## monoclinic HfO<sub>2</sub>, at 4 GPa
HSE results
calculated smallest direct gap: 5.812 eV
observed: HfO2 (monoclinic, P21/c) at ambient pressure: smallest direct gap = 5.61 eV (powder, 300 K, diffuse reflectance)

## Br<sub>6</sub>InNa<sub>2</sub>Sc (R3, no. 146)
DFT-LDA results
calculated smallest direct gap: 2.103 eV

## K2NaH2F (Cm), +1.2% biaxial strain in the (001) plane
HSE results
calculated smallest direct gap: 4.546 eV

## H<sub>6</sub>Li<sub>2</sub>O<sub>6</sub>Pt (P-3, no. 147), (0001) biaxial strain, ε<sub>∥</sub> = -2.25%, ε<sub>⊥</sub> = 0
GW (G0W0 from HSE06) results
calculated smallest direct gap: 6.140 eV

## Al3P2As (I-4m2)
HSE results
calculated smallest direct gap: 2.596 eV

## InLaLi<sub>2</sub>O<sub>4</sub> (I-42m, no. 121)
HSE results
calculated smallest direct gap: 4.805 eV
reciprocal of the direction-averaged inverse hole effective mass: 2.344 m_0

## Se<sub>2</sub>TlY (P6<sub>3</sub>/mmc, no. 194), biaxially strained by +2% in the (0001) plane
HSE results
calculated smallest direct gap: 2.640 eV

## CO<sub>3</sub>Sr (C2/m, no. 12), using the BaCO<sub>3</sub> cell parameters
GGA-PBEsol results
calculated smallest direct gap: 3.851 eV

## As<sub>2</sub>Mg (I4<sub>1</sub>22, no. 98), shear strain of +3.6% between the [110] and [001] directions
r²SCAN results
calculated smallest direct gap: 1.158 eV

## Ag<sub>2</sub>GeSe<sub>2</sub>Te<sub>2</sub>Zn (C2, no. 5)
GW (G0W0 from r2SCAN) results
calculated smallest direct gap: 0.341 eV

## Ba2Cu2STeSe (Cm)
TASK results
calculated smallest direct gap: 1.847 eV

## Sr3GeN3 (R-3), on the lattice of Ca3GeN3
HSE results
calculated smallest direct gap: 1.360 eV

## ordered Hf<sub>0.5</sub>Ti<sub>0.5</sub>O<sub>2</sub> (I4<sub>1</sub>md, no. 109)
GGA-PBEsol results
calculated smallest direct gap: 2.578 eV

## FNa<sub>3</sub>Te (Pm-3m, no. 221), at 2 GPa
B1WC results
calculated smallest direct gap: 3.805 eV

## MgNOSc (P4/mmm, no. 123), [001] axis strained uniaxially by +2.4%
TASK results
calculated smallest direct gap: 1.635 eV

## OSb<sub>2</sub>Sr<sub>5</sub>Te (P4/mmm, no. 123), using the Ba<sub>5</sub>Sb<sub>2</sub>OTe cell parameters
HSE results
calculated smallest direct gap: 1.618 eV

## stannite-type CuMn2InSe4 (I-42m), -2.25% biaxial strain in the (001) plane
TASK results
calculated smallest direct gap: 1.683 eV

## CdPb<sub>4</sub>S<sub>2</sub>Se<sub>3</sub> (Imm2, no. 44)
HSE12s+SOC results
calculated smallest direct gap: 1.003 eV

## ordered Pb<sub>2</sub>ZnSe<sub>1.5</sub>Te<sub>1.5</sub> (Cm, no. 8)
SOGGA results
calculated smallest direct gap: 0.408 eV

## Al<sub>6</sub>AsP<sub>5</sub> (C222, no. 21), [010] axis strained uniaxially by +0.8%
LAK results
calculated smallest direct gap: 2.273 eV

## Cd3MoN4 (Pmn21)
optB86b-vdW results
calculated smallest direct gap: 1.440 eV

## β-Cu<sub>2</sub>HgI<sub>4</sub>, [001] axis strained uniaxially by -3%
LAK results
calculated smallest direct gap: 1.105 eV
observed: Cu2HgI4 (I-42m): band gap = 1.96 eV (film, optical measurement)

## Nb<sub>2</sub>O<sub>6</sub>Pb (C2/m, no. 12)
vdW-DF-C09 results
calculated smallest direct gap: 2.630 eV

## P<sub>2</sub>Se (P2<sub>1</sub>/m, no. 11), biaxially strained by +1.5% in the (001) plane
HSE06+D3(BJ) results
calculated smallest direct gap: 0.795 eV
strain energy: 4.052 meV/atom
direction-averaged in-plane stress σ<sub>ip</sub> (positive for tension): 2.205 GPa

## GeS2 (I-42d), +1.5% biaxial strain in the (001) plane
GGA-PBEsol results
calculated smallest direct gap: 2.558 eV

## KAlTe2 (C2/c)
mBEEF results
calculated smallest direct gap: 2.951 eV

## F<sub>6</sub>SrZr (P312, no. 149)
DD-r2SCANH results
calculated smallest direct gap: 13.49 eV

## GaS (R-3m), +1.5% shear strain between [11-20] and [0001]
DD-RSH-CAM results
calculated smallest direct gap: 3.101 eV
observed: GaS (3-layer polytype, R-3m): band gap = 2.55 eV (film, room-temperature photoluminescence)

## AlBN<sub>2</sub> (R3m, no. 160), (0001) biaxial strain, ε<sub>∥</sub> = +3%, ε<sub>⊥</sub> = 0
DFT-LDA results
calculated smallest direct gap: 3.901 eV

## Al<sub>6</sub>As<sub>5</sub>Sb (P3m1, no. 156), using the Ga<sub>6</sub>As<sub>5</sub>Sb cell parameters
GGA-PBEsol results
calculated smallest direct gap: 0.627 eV

## ordered W<sub>0.5</sub>Mo<sub>0.5</sub>S<sub>2</sub> (Amm2, no. 38)
HSE12s+SOC results
calculated smallest direct gap: 1.838 eV
observed: W0.5Mo0.5S2 (alloy, 2H, P63/mmc): smallest direct gap = 1.94 eV (80 K, reflectance spectroscopy)

## Cd<sub>5</sub>S<sub>5</sub>TeZn (Cm, no. 8)
HSE results
calculated smallest direct gap: 0.370 eV
reciprocal of the direction-averaged inverse hole effective mass: 0.310 m_0